formula & symmetry & system & method & remark & result & experiment \\
\hline
double perovskite MnMgLa$_{2}$O$_{6}$ & - & - & r²SCAN+U & - & theoretical density 6.43 g/cm³; energy relative to competing phases -77 meV/atom & - \\
VZn$_{2}$BiO$_{6}$ & P-1, #2 & - & DD-RSH-CAM with spin-orbit coupling & - & theoretical E$_{gap}$ 5.0 eV & band gap 2.4 eV (powder, diffuse reflectance) \\
K2Ca2Si2O7 & P-31m & (20-21) surface & r2SCAN & - & surface energy σ 0.9 J m⁻² & - \\
Bi$_{3}$Sc$_{4}$Te & Cmmm, #65 & - & r²SCAN, for the best-conducting or the mean polarisation & above a zero of ε1 at 0.71 eV that is too damped to count & lowest plasmon energy for the most conductive or the average polarisation 15.55 eV & - \\
Sc$_{5}$SbS$_{4}$ & Immm, #71 & - & r²SCAN, from the Fermi surface & - & ⟨ħω_p⟩ 4.64 eV & - \\
AlCu$_{2}$ (10-11) & P6$_{3}$/mmc, #194 & - & r2SCAN & - & surface energy σ 1.5 J m⁻² & - \\
NaZnO$_{3}$H$_{3}$ & P4$_{2}$bc, #106 & - & r²SCAN+rVV10 & - & formation enthalpy -1.4 eV/atom & - \\
wolframite InTaO4 & P2/c & - & r²SCAN+rVV10 & - & magnetic moment per atom 0.0 μB/atom & - \\
hcp Zn & P63/mmc & - & r²SCAN+rVV10 & - & theoretical density 7.71 g/cm³; energy relative to competing phases 0 meV/atom; atomisation energy per atom 1.68 eV/atom; electronic density of states at the Fermi level N(E$_{F}$) 0.18 per eV per atom & density 7.133 g/cm³ (at STP), cohesive energy 131 kJ/mol (heat of sublimation) \\
HfSr$_{6}$O$_{8}$ & Fm-3m, #225 & gap: G0W0, wavelength: 193, thickness: 500 & r²SCAN with independent particles and G0W0's gap, where absorption reaches 1 per μm & - & photon energy at which the absorption coefficient reaches 1 μm⁻¹ 5.80 eV & - \\
Mg2C3 & C2/m & - & PBEsol, with the gap widened to HSE06's & - & electronic dielectric constant with a scissor shift to the HSE06 band gap 6.5; static dielectric constant with the band gap corrected to the HSE06 value 17.0 & - \\
NaLa(SO4)2 & P-1 & - & BSE on r²SCAN & - & linear dichroism at the O 1s absorption edge 4.66 Mb; redshift of the first oxygen K-edge peak from the conduction band onset by the Bethe-Salpeter equation 0.4 eV & - \\
alpha'-Sr$_{2}$SiO$_{4}$ & Pnma, #62 & - & r2SCAN & - & theoretical density 4.56 g/cm³; energy relative to competing phases 6 meV/atom; atomisation energy per atom 6.09 eV/atom & density 4.5 g/cm³ (orthorhombic, 298 K) \\
ilmenite-type NbNaO$_{3}$ & - & temperature: 300, mass of: Na, mass: 6.9 & Boltzmann equation in the hybrid HSE06, with Na's mass set to 6.9 & - & average lattice thermal conductivity at room temperature from the Boltzmann transport equation (HSE06, mass of one element changed) 5.56 W/m·K; largest eigenvalue of the κ$_{l}$ tensor at room temperature (Peierls–Boltzmann equation, HSE06, mass of one species rescaled) 6.98 W/m·K; lattice thermal conductivity along the least conductive direction at room temperature (BTE, HSE06, atomic mass of one element changed) 2.74 W/m·K; lattice thermal conductivity anisotropy ratio κ$_{max}$/κ$_{min}$ at room temperature (BTE, HSE06, one element's mass changed) 2.55; isotopically pure κ$_{lat}$ at room temperature (orientational average, phonon BTE, HSE06, mass substitution on one element) 5.57 W/m·K; phonon ⟨Γ/ω⟩ at room temperature (HSE06, BTE, modified mass for one element) 2.75 % & - \\
Nd$_{3}$KTe$_{4}$ & P6$_{3}$/mmc, #194 & - & r²SCAN+rVV10 & - & bulk modulus 42 GPa & - \\
Sr$_{3}$P$_{4}$ & Fdd2, #43 & temperature: 900, bands: hse06, carriers: holes, doping: 19 & AMSET without the carriers' screening of phonons (r²SCAN's bands fitted to HSE06's, with spin-orbit coupling) & - & p-type Seebeck coefficient S (10¹⁹ cm⁻³, 900 K, AMSET) 570 μV/K; AMSET-calculated p-type power factor maximized over carrier concentration at 900 K 5.6 μW/(cm K²); maximum p-type power factor along the best axis at 900 K from AMSET 8.1 μW/(cm K²); AMSET peak σS² along the most favorable axis divided by σS² along the least favorable axis at equal p-type doping and 900 K 2.2; figure of merit zT at 900 K and optimal hole doping, using an assumed value of κ$_{l}$ 0.45 & - \\
GaBa$_{4}$O & P2$_{1}$/m, #11 & - & r2SCAN & - & elastic shear modulus 8 GPa; Young modulus 21 GPa & - \\
La6Fe9Al4As & I4/mcm & - & r²SCAN+DMFT at 600 K with no U on the anions and a fixed double counting, paramagnetic, from the conductivity under 0.5 eV & - & DMFT plasma frequency from the optical conductivity below 0.5 eV 3.82 eV & - \\
ZnSrOTe & Cmcm, #63 & - & r2SCAN & - & atomic volume 22 Å³/atom & - \\
Sb$_{2}$TeSe$_{2}$ & R3m, #160 & - & HSE06 & - & theoretical E$_{gap}$ 0.7 eV & - \\
MoLaN$_{3}$ & C2/c, #15 & temperature: 300, mass of: La, mass: 88.9 & Boltzmann equation in the hybrid HSE06, with La's mass set to 88.9 & - & wave-like tunneling fraction of κ$_{L}$ at room temperature from the HSE06 Boltzmann transport equation with one element's atomic mass altered 10.00 %; four-phonon scattering fraction for heat-carrying phonons at room temperature (BTE, HSE06, one element's mass changed) 5.0 %; 50% heat accumulation mean free path Λ$_{50}$ at room temperature from the Boltzmann transport equation (HSE06, mass substitution on one element) 15.0 nm; a-axis lattice thermal conductivity at room temperature (BTE, HSE06, atomic mass of one element modified) 3.51 W/m·K; lattice thermal conductivity along the b axis at room temperature from the Boltzmann transport equation in HSE06 with the atomic mass of one element changed 2.92 W/m·K; κ$_{ph}$ parallel to c at room temperature from the Peierls–Boltzmann equation at the HSE06 level, with one element assigned a different mass 5.24 W/m·K & - \\
RuTiBiO$_{6}$ & P312, #149 & temperature: 300 & Boltzmann equation in PBEsol & - & mean relative phonon linewidth at room temperature (BTE, PBEsol) 3.09 %; interband tunnelling share of κ$_{lat}$ at room temperature (Boltzmann equation, PBEsol functional) 11.50 % & - \\
ZnSc$_{2}$Ge$_{2}$ (100) & P4/mbm, #127 & - & r2SCAN & - & WF 4.2 eV & - \\
In$_{3}$Pd$_{2}$ (10-10) & P-3m1, #164 & - & r2SCAN & - & surface energy σ 1.0 J m⁻² & - \\
HfSe$_{2}$ & P-3m1, #164 & - & HSE06+D3 & - & theoretical direct gap E$_{g}$^dir 2.06 eV; theoretical energy gap including spin-orbit interaction 0.66 eV; theoretical density 7.86 g/cm³; energy relative to competing phases -169 meV/atom & smallest direct gap 2.02 eV (1T, reflectivity), band gap 1.13 eV (n-type), density 7.46 g/cm³ \\
TbSBr & P2$_{1}$/c, #14 & - & r²SCAN+rVV10 & 4f moments left out & magnetic moment per atom 0.0 μB/atom & - \\
defect chalcopyrite Ga$_{2}$MnS$_{4}$ & - & - & r2SCAN & - & mean linear thermal expansion coefficient at room temperature within the full quasi-harmonic approximation (r2SCAN) 7.3 ppm/K; fraction of the positive contribution to thermal expansion canceled by modes with negative Grüneisen parameters at room temperature (r2SCAN) 3 % & - \\
IrFeO$_{4}$ & I4$_{1}$md, #109 & - & r²SCAN+U & without scattering by electrons or spins & lattice thermal conductivity along the a axis at room temperature from the Boltzmann transport equation with r2SCAN+U 18.91 W/m·K; r2SCAN+U phonon thermal conductivity in the b direction at room temperature from the Boltzmann transport equation 18.91 W/m·K; c-axis lattice thermal conductivity at room temperature from the Boltzmann transport equation with r2SCAN+U 17.60 W/m·K; r2SCAN+U Boltzmann-transport lattice thermal conductivity κ$_{l}$ along the highest-κ direction at room temperature 18.91 W/m·K; κ$_{l}$,avg (300 K, isotopically pure, BTE, r²SCAN+U) 18.54 W/m·K & - \\
BiAgBaSe$_{3}$ & Cmcm, #63 & - & HSE06 & - & formation enthalpy -1.0 eV/atom & - \\
Sn$_{3}$CoFe$_{2}$ (001) & Cmmm, #65 & - & r2SCAN & - & surface energy σ 0.9 J m⁻² & - \\
Er$_{2}$O$_{2}$Te & C2/c, #15 & - & r2SCAN & - & atomic volume 19 Å³/atom & - \\
Fe$_{6}$MnGe (010) & Cmmm, #65 & - & r2SCAN & - & surface energy σ 2.3 J m⁻² & - \\